DFT-r2SCAN run on monoclinic CaAgO2 (C2/m, #12) finished: density = 5.45 g/cm³, energy above competing phases = 72 meV/atom, cohesive energy = 4.32 eV/atom
DFT-r2SCAN run on pyroxene-type BiGaO3, (010) facet finished: surface energy = 0.6 J/m²
DFT-r2SCAN run on tetragonal Na2Ru2Ge2B (I4/mmm, #139) finished: net magnetic moment = 0.0 μB per atom
DFT-r2SCAN run on orthorhombic Cu5AuSnGe (Pmm2, #25) finished: net magnetic moment = 0.0 μB per atom
r²SCAN+U+rVV10 run on monoclinic FeNb2O7 (P2/c, #13) finished: largest atomic moment = 3.25 μB, magnetisation = 0.00 T, lead of parallel spins over the best other order = -14 meV per magnetic atom
DFT-r2SCAN run on tetragonal FeNb2O3 (P4/mmm, #123) finished: density = 6.78 g/cm³, energy above competing phases = 220 meV/atom, cohesive energy = 6.28 eV/atom, states at Fermi level = 0.29 per eV per atom
DFT-r2SCAN run on trigonal La2MoO6 (P-3c1, #165) finished: net magnetic moment = 0.0 μB per atom
r²SCAN+rVV10 run on hexagonal tungsten(IV) sulfide (P-62c, #190) finished: energy given off on taking up O2 = 4.41 eV per molecule, mass that the first step takes up as O2 = 19.4 %
r²SCAN+rVV10 run on triclinic ZnTiSb2O6 (P-1, #2) finished: formation energy = -2.1 eV per atom
r²SCAN+rVV10 run on Fe3NiPd4Al8 (Pm-3m) finished: bulk modulus = 160 GPa
AFQMC on the volume (with the RPA's size correction) run on monoclinic AlWO4 (C2/m, #12) finished: volume by AFQMC = 9.88 Å³ per atom, correction by AFQMC to the volume = -0.2 %, bulk modulus by AFQMC = 272 GPa [experimental value: volume 9.78 Å³/atom (diffraction)]
DFT-r2SCAN run on trigonal Co4CuC4 (P-3m1, #164) (remark: the magnetic order is undecided) finished: net magnetic moment = 0.8 μB per atom
DFT-r2SCAN run on triclinic Ba2HfNbTe6 (P1, #1) finished: formation energy = -1.2 eV per atom
DFT-HSE06 run on tetragonal Pm3Ag2 (P4/mmm, #123) (remark: 4f levels left out) finished: calculated band gap = 0.0 eV
DFT-r2SCAN run on rhombohedral Zn3MoO6 (R3, #146) finished: formation energy = -1.7 eV per atom
r²SCAN+rVV10 run on monoclinic Cu3SnO5 (Cm, #8) finished: density = 6.32 g/cm³, energy above competing phases = 186 meV/atom, cohesive energy = 4.35 eV/atom